When SrFe2O4 (P-1) is calculated with r2SCAN+U, the energy of formation is -2.11 eV/atom.
We ran r²SCAN on cubic MgNi3N (Pm-3m) and found that its energy of formation is -0.20 eV/atom.
We ran r²SCAN on hexagonal Ba3TaBi2As3 (P6_3/mcm) and found that its energy of formation is -0.94 eV/atom.
When rhombohedral Hf2PTe2 (R-3m) is calculated with HSE06+D3, the energy of formation is -1.23 eV/atom.
When Be2BP2 (P2/m) is calculated with r²SCAN, the energy of formation is -0.03 eV/atom.
We ran PBE0 on CsAuBr3 perovskite (I4/mmm) and found that its energy of formation is -0.99 eV/atom.
When Ag2BaSnS4 (I222) is calculated with r2SCAN+rVV10, the energy of formation is -0.93 eV/atom.
We ran r²SCAN on monoclinic LiVO2F2 (P2_1/c) and found that its energy of formation is -2.84 eV/atom.
We ran HSE06+D3 on Bi2ZnTiO6 (I4mm) and found that its energy of formation is -1.83 eV/atom.
We ran r2SCAN+rVV10 on MnSnO4 (P21/c) and found that its energy of formation is -1.97 eV/atom.
We ran r2SCAN+D4 on NbOI3 (C2) and found that its energy of formation is -1.22 eV/atom.
Experiment gives UTi2O6 (C2/m) a formation enthalpy of -2978 kJ/mol (for the composition U₀.₉₇Ti₂.₀₃O₆, at 298 K, by oxide melt solution calorimetry). We ran r²SCAN on brannerite-type UTi2O6 and found that its energy of formation is -3.46 eV/atom.
We ran r2SCAN+rVV10 on orthorhombic LiGa2BrCl6 (Fdd2) and found that its energy of formation is -1.45 eV/atom.
We ran GGA-PBEsol on tetragonal SrPd2Ge2 (I4/mmm) and found that its energy of formation is -0.74 eV/atom.
We ran r2SCAN+U on Li6Ni13Si6O32 (C2/m) and found that its energy of formation is -1.91 eV/atom.
When monoclinic Cs3SnF5 (Cm) is calculated with r2SCAN+rVV10, the energy of formation is -2.81 eV/atom.
We ran r2SCAN+rVV10 on tetragonal KMgAs (P4/nmm) and found that its energy of formation is -0.85 eV/atom.
When rhombohedral HfFeCo4Sn2 (R-3m) is calculated with r²SCAN, the energy of formation is -0.18 eV/atom.
We ran GGA-PBE on Fe4Rh5Sb (C2/m) and found that its energy of formation is -0.09 eV/atom.
We ran r²SCAN on tetragonal MnPtAs (P4/nmm) and found that its energy of formation is -0.32 eV/atom.
When MgHAsO4 (P21/c) is calculated with r2SCAN+D3, the energy of formation is -1.79 eV/atom.
We ran r2SCAN+U on cubic Ba2CoUO6 (Fm-3m) and found that its energy of formation is -2.95 eV/atom.
We ran r²SCAN on trigonal TiCo2Sn2 (P-3m1) and found that its energy of formation is -0.14 eV/atom.
When tetragonal Mg2Ni2H (P4/mmm) is calculated with r²SCAN, the energy of formation is -0.15 eV/atom.
When CuIrS3 (Cmc21) is calculated with r2SCANh, the energy of formation is -0.52 eV/atom.
When KCuMgS2 (I-4m2) is calculated with r²SCAN, the energy of formation is -1.19 eV/atom.
We ran HSE on cubic Cs2RbAsF6 (Fm-3m) and found that its energy of formation is -2.54 eV/atom.
When rhombohedral CsRbBr2 (R-3m) is calculated with r²SCAN, the energy of formation is -2.00 eV/atom.
Experimentally, VO2 (P21/c) has a formation enthalpy of -714.1 kJ/mol (298 K). We ran r²SCAN on orthorhombic vanadium dioxide (Pbcn) and found that its energy of formation is -2.63 eV/atom.
When tetragonal HgZn4Te5 (I-4) is calculated with HSE, the energy of formation is -0.55 eV/atom.
When orthorhombic Li7Rh7B4 (Cmmm) is calculated with GGA-PBEsol, the energy of formation is -0.41 eV/atom.
When SrCuSn2 (Cmcm) is calculated with GGA-PBE, the energy of formation is -0.42 eV/atom.